Calculated properties

* Al2GaN3 [P3m1]: DFT (PBEsol) stiffness matrix element C33 371.5 GPa, stiffness matrix element C44 101.3 GPa, ν_VRH 0.257, empirically predicted hardness HV 17.26 GPa, polycrystalline longitudinal sound velocity 9.063 km/s, polycrystalline transverse sound velocity 5.182 km/s
* zinc lead oxide (ZnPbO2) [P4mm, no. 99]: DFT-LDA stiffness matrix element C33 24.71 GPa, stiffness matrix element C44 6.86 GPa
* indium gallium aluminum phosphide (InGaAlP3) [P3m1, no. 156], cell parameters taken from InGaAlAs3: DFT (PBEsol) stiffness matrix element C33 111.4 GPa, stiffness matrix element C44 34.76 GPa, ν_VRH 0.168, polycrystalline longitudinal sound velocity 5.295 km/s, polycrystalline transverse sound velocity 3.346 km/s, θD from elastic constants 377.0 K
* bismuth chromium oxide (BiCrO3) [R32, no. 155]: DFT (r2SCAN) stiffness matrix element C33 164.7 GPa, stiffness matrix element C44 52.39 GPa, highest spin magnetic moment among all atomic sites 2.469 μB [lab value: BiCrO3 (monoclinic distorted perovskite, C2/c): ordered moment = 2.55 μB (powder, for Cr, neutron diffraction)]
* rutile-type ZrO2 [P42/mnm]: RPBE stiffness matrix element C33 417.8 GPa, stiffness matrix element C44 90.62 GPa, ν_VRH 0.287 [lab value: ZrO2 (phase not stated): Poisson's ratio = 0.31 (298 K)]
* BAs [P-6m2, no. 187]: rev-vdW-DF2 stiffness matrix element C33 24.15 GPa, stiffness matrix element C44 5.63 GPa, ν_VRH 0.235 [lab value: BAs (cubic, F-43m): Poisson's ratio = 0.22]
* 2H-SnS2 [P-3m1, no. 164]: optB88-vdW stiffness matrix element C33 33.05 GPa, stiffness matrix element C44 12.89 GPa, ν_VRH 0.251 [lab value: C33 = 39 GPa (2H (also labelled 1T), trigonal berndtite, single crystal, 295 K, rho*v_L^2 from time-domain Brillouin scattering velocity)]
* indium molybdenum oxide (In2MoO6) [P-31m, no. 162]: DFT (PBEsol) stiffness matrix element C33 266.3 GPa, stiffness matrix element C44 113.6 GPa, ν_VRH 0.295, polycrystalline longitudinal sound velocity 6.976 km/s, polycrystalline transverse sound velocity 3.761 km/s, θD from elastic constants 548.6 K